First-principles data

LDA run on cubic Zr3TiSe8 (zirconium titanium selenide) [P-43m, No. 215] finished: calculated lowest direct band-gap energy E_dir = 0.213 eV
GW (G0W0 from PBE) run on trigonal magnesium antimonide [P-3m1, No. 164], +1% biaxial strain in the (11-20) plane finished: calculated lowest direct band-gap energy E_dir = 1.661 eV
B3LYP run on rhombohedral lead metaantimonate [R-3m, No. 166], at 3 GPa finished: calculated lowest direct band-gap energy E_dir = 3.897 eV
PBEsol run on SrCaTi2O6 [Cmcm], -0.75% biaxial strain in the (010) plane finished: calculated lowest direct band-gap energy E_dir = 2.146 eV
PBEsol run on trigonal silicon carbide [P3m1, No. 156] finished: calculated lowest direct band-gap energy E_dir = 2.743 eV; vs measured: SiC (3C, F-43m): smallest direct gap 6.0 eV (298 K)
PBEsol run on monoclinic sodium carbonate, +1% biaxial strain in the (010) plane finished: calculated lowest direct band-gap energy E_dir = 3.929 eV
PBE0@PBE run on monoclinic W2S3Se [Cm, No. 8] finished: calculated lowest direct band-gap energy E_dir = 2.679 eV
GW (G0W0 from PBE) run on K2TaBiO6 [Fm-3m], on the lattice of K2TaNbO6 finished: calculated lowest direct band-gap energy E_dir = 2.873 eV
rev-vdW-DF2 run on orthorhombic Pb2InVO6 (lead indium vanadium oxide) [Pmm2, No. 25], +2% biaxial strain in the (001) plane, other dimensions held finished: calculated lowest direct band-gap energy E_dir = 1.318 eV
r²SCAN run on Ba3HfSn2O9 [Cmmm] finished: calculated lowest direct band-gap energy E_dir = 2.682 eV
PBE0@PBE run on monoclinic Al3Ga2P3As2 [Cm, No. 8], -4.5% biaxial strain in the (100) plane finished: calculated lowest direct band-gap energy E_dir = 2.749 eV
HSE06@PBE run on alpha-GaPO4 [P3121], +2.4% biaxial strain in the (0001) plane, other dimensions held finished: calculated lowest direct band-gap energy E_dir = 6.313 eV; vs measured: unstrained GaPO4 (P3121): band gap 7.1 eV
WC run on orthorhombic MgZn3O4 (magnesium zinc oxide) [Amm2, No. 38], -3.6% uniaxial strain along [010], other dimensions held finished: calculated lowest direct band-gap energy E_dir = 1.147 eV; vs measured: MgZn3O4 (alloy, P63mc): band gap 3.83 eV (film, optical absorption)
HSE06@PBE run on Mg2HfSiO6 [R3] finished: calculated lowest direct band-gap energy E_dir = 6.697 eV
AM05 run on orthorhombic lead telluride [Cmcm, No. 63] finished: calculated lowest direct band-gap energy E_dir = 0.950 eV; vs measured: PbTe (rocksalt, Fm-3m): smallest direct gap 0.32 eV (300 K)
HSE06@PBE run on triclinic Si2As3PO14 [P1, No. 1], +1% biaxial strain in the (001) plane finished: calculated lowest direct band-gap energy E_dir = 4.572 eV